Crystal; Symmetry; System; Method; Remark; Result; expt.
Si6GeC5; P31m; -1.5% uniaxial deformation along [11-20]; r²SCAN; doubtful; conduction-band effective mass 0.31 m_0; -
GeSi5; I-4m2; -1% biaxial strain in the (110) plane; r2SCANh; -; computed smallest direct gap 1.125 eV; -
TiVO4; Pc; -; PET-OMat-S (machine-learned potential); -; "Hill shear modulus 97.08 GPa; E_VRH 246.3 GPa"; -
wurtzite ZnTe; P63mc; +1% biaxial strain in the (0001) plane; GGA-PBE; doubtful; mean high-frequency relative permittivity 8.831; unstrained ZnTe (F-43m): electronic permittivity = 7.4
HfZrNb2O8; Pm; -; GGA-PBE; -; volume per atom 11 A^3/atom; -
simple cubic Bi; Pm-3m; -; PET-OMAD-S (machine-learned potential); -; volume per atom 33 A^3/atom; Bi (R-3m): volume = 35.38 Å³/atom (diffraction)
CaCu5-type LaNi5; P6/mmm; -; LDA; -; "mean density of states in a window of roughly ±0.2 eV centred on E_F 1.206 states/eV per atom; spin polarization near E_F -10.47 %; largest single-site spin moment (m_max) 0.227 μ_B"; -
ZrTa4C5; R-3m; biaxially strained by +1.5% in the (0001) plane; GGA-PBEsol; -; strain perpendicular to the (0001) plane -1.067 %; -
WTe2; -; atomically thin sheet; revPBE; -; E_vac − E_VBM 4.6 eV; -
ZnCr2O4; Fd-3m; -2.4% biaxial strain in the (001) plane; MACE-MPA-0 (machine-learned potential); not the ground state; lowest ω_opt(Γ) (< 0 if imaginary) 152.9 1/cm; -
Ba5Ni4CO13; Pm; -; PBE+U; -; volume per atom 14 A^3/atom; -
Mn4SSeTe2; R3m; -; GGA-PBE; -; magnetic moment 2.5 μB/atom; -